Computed values

HSE06 hybrid DFT gives trigonal PbGeSeO$_{6}$ [P312] (ε_[0001] = -1.5%, uniaxial) an average volume per atom of 12.7 Å³ per atom.
PET-OMAD-S+D3(BJ) (machine-learned potential) predicts that Na5HF4 [C2/m] (+1% biaxial strain in the (010) plane) has an average volume per atom of 12.3 Å³ per atom.
As measured, unstrained CaGeO3 (P-1) has a volume of 14.31 Å³/atom (diffraction). PET-OMAD-S (machine-learned potential) gives CaGeO$_{3}$ wollastonite [P$\bar{1}$] (+1.6% isotropic strain within the (001) plane) an average volume per atom of 14.7 Å³ per atom.
DFT-LDA predicts that orthorhombic CuBiTe$_{3}$ (copper bismuth telluride) [Cmc2$_{1}$] has an average volume per atom of 31.0 Å³ per atom.
In experiments on NbO2 (I41/a), the volume is 11.68 Å³/atom (diffraction). DFT-LDA gives tetragonal NbO$_{2}$ (niobium oxide) [I4$_{1}$/amd] an average volume per atom of 11.7 Å³ per atom.
r2SCAN meta-GGA gives hexagonal BaCo$_{2}$Si (barium cobalt silicide) [P6$_{3}$/mmc] (remark: doubtful) an average volume per atom of 20.8 Å³ per atom.
r2SCAN meta-GGA predicts that monoclinic AlAsS$_{2}$ [P2/c] has an average volume per atom of 19.4 Å³ per atom.
MACE-MPA-0 (machine-learned potential) gives tetragonal Zn$_{3}$S$_{2}$Se [P$\bar{4}$m2] an average volume per atom of 21.3 Å³ per atom.